monoclinic double perovskite NbYbSr2O6 by r²SCAN+D3 → atomic volume 13.7 Å3/atom; vs experimental value: volume 13.83 Å³/atom (295 K, diffraction)
PtPb (P63/mmc) by BEEF-vdW → atomic volume 24.0 Å3/atom; vs experimental value: volume 21.49 Å³/atom (diffraction)
dilithium tetraborate (Li2B4O7) (I4_1cd) by rev-vdW-DF2 → atomic volume 9.0 Å3/atom; vs experimental value: volume 8.89 Å³/atom (diffraction)
α-cuprous azide by DFT-HSE06 → atomic volume 18.3 Å3/atom
Tl2BiP2S7 (C2/c) by rVV10 → atomic volume 26.1 Å3/atom; vs experimental value: volume 25.30 Å³/atom (175 K, diffraction)
stage-1 rubidium graphite by PBE0 → atomic volume 13.2 Å3/atom
Heusler SnMnNi2 (Fm-3m) by RPBE → atomic volume 14.3 Å3/atom; vs experimental value: volume 13.85 Å³/atom (diffraction)
zinc chromite (ZnCr2O4) (Fd-3m) by PBE+U → atomic volume 10.7 Å3/atom; vs experimental value: volume 10.32 Å³/atom (298 K, diffraction)
HfRh3 (Pm-3m) by rVV10 → atomic volume 15.7 Å3/atom; vs experimental value: volume 14.96 Å³/atom (diffraction)
α-dysprosium sesquisulfide by r²SCAN+D4 → atomic volume 21.2 Å3/atom; vs experimental value: volume 21.40 Å³/atom (diffraction)
MgNi3C (Pm-3m) by revPBE+D3 → atomic volume 10.7 Å3/atom
spinel CuRh2S4 (Fd-3m) by r²SCAN+D4 → atomic volume 16.6 Å3/atom; vs experimental value: volume 16.76 Å³/atom (diffraction)
B2 TiNi (Pm-3m) by r²SCANh → atomic volume 13.7 Å3/atom; vs experimental value: TiNi (P21/m): volume 13.64 Å³/atom (diffraction)
HfMo2 (Fd-3m) by DFT-HSE06 → atomic volume 17.6 Å3/atom; vs experimental value: volume 18.13 Å³/atom (diffraction)
orthorhombic perovskite strontium hafnium oxide (Pnma) by DFT (LDA) → atomic volume 13.1 Å3/atom
orthorhombic aluminium tungstate by PBE+U → atomic volume 16.1 Å3/atom
dimagnesium silicide (Mg2Si) (Fm-3m) by DFT (LDA) → atomic volume 20.4 Å3/atom; vs experimental value: volume 21.22 Å³/atom (diffraction)
half-Heusler CoHfSb (F-43m) by optB86b-vdW → atomic volume 18.2 Å3/atom
sulvanite copper niobium sulfide (P-43m) by r²SCAN+rVV10 → atomic volume 20.1 Å3/atom; vs experimental value: volume 20.80 Å³/atom (294 K, diffraction)
B27-titanium monoboride by MACE-MPA-0 (a learned potential that was trained on PBE), at its own relaxed structure and not DFT's → atomic volume 10.5 Å3/atom; vs experimental value: volume 10.67 Å³/atom (diffraction)
α-magnesium dihydride by rev-vdW-DF2 → atomic volume 10.2 Å3/atom; vs experimental value: volume 10.27 Å³/atom (diffraction)
disodium ditungstate (Na2W2O7) (Cmce) by DFT (LDA) → atomic volume 13.7 Å3/atom; vs experimental value: volume 14.36 Å³/atom (diffraction)
Cu2Sc (I4/mmm) by revPBE+D3 → atomic volume 14.1 Å3/atom
PbVO5SeF (Pbca) by r²SCAN+rVV10 → atomic volume 14.1 Å3/atom; vs experimental value: volume 14.46 Å³/atom (293 K, diffraction)
mercury(II) sulfate (HgSO4) (Pmn2_1) by DFT-HSE06 → atomic volume 13.1 Å3/atom; vs experimental value: volume 12.65 Å³/atom (diffraction)
monoclinic silver orthovanadate by B3LYP → atomic volume 16.3 Å3/atom; vs experimental value: volume 14.58 Å³/atom (100 K, diffraction)
orthorhombic barium diiodide by r²SCAN+rVV10 → atomic volume 41.7 Å3/atom; vs experimental value: volume 42.18 Å³/atom (diffraction)
1T-titanium disulphide (P-3m1) by r²SCANh → atomic volume 20.3 Å3/atom; vs experimental value: volume 19.14 Å³/atom (diffraction)
vysotskite (palladium monosulfide) (P4_2/m) by revPBE → atomic volume 18.0 Å3/atom; vs experimental value: volume 17.07 Å³/atom (diffraction)
Hg3Tl2S4 (C2/c) by PBE+D3 → atomic volume 25.8 Å3/atom; vs experimental value: volume 25.07 Å³/atom (293 K, diffraction)
c-boron monophosphide by revTPSS → atomic volume 11.6 Å3/atom; vs experimental value: volume 11.68 Å³/atom (diffraction)
Au2Er (I4/mmm) by HSE06+D3 → atomic volume 19.2 Å3/atom; vs experimental value: volume 19.94 Å³/atom (diffraction)